{"formula": "Au3In", "sg": "Pm-3m, cubic", "xc": "PET-MAD-S 1.6 (machine-learned potential)", "volume [Å³/atom]": 18.6, "experiment": "Au3In (Pmmn): volume 17.98 Å³/atom (diffraction)"}
{"formula": "Tl3CeF6", "sg": "Fm-3m", "case": "at 1.5 GPa", "xc": "PBEsol", "volume [Å³/atom]": 21.6}
{"formula": "Hf3SiO8", "sg": "Cmmm, orthorhombic", "case": "Pmmn ordering", "xc": "PBEsol", "volume [Å³/atom]": 11.1}
{"formula": "4H-SiC", "case": "(0001) plane strained biaxially by -0.8%", "xc": "r2SCAN", "volume [Å³/atom]": 10.2, "experiment": "unstrained SiC (R3m): volume 10.33 Å³/atom (diffraction)"}
{"formula": "Cd3V2O7", "sg": "Cmc21, orthorhombic", "xc": "PBE+U", "volume [Å³/atom]": 11.9}
{"formula": "Ni3Cu3Sn2", "sg": "R-3m", "case": "at 20 GPa", "xc": "PBE", "volume [Å³/atom]": 12.3}
{"formula": "InAgS", "sg": "Pmmm, orthorhombic", "case": "pressure: 15 GPa", "xc": "PET-OMat-S (machine-learned potential)", "volume [Å³/atom]": 20.2}
{"formula": "SnGeO4", "sg": "Cmmm, orthorhombic", "xc": "rev-vdW-DF2", "volume [Å³/atom]": 11.3}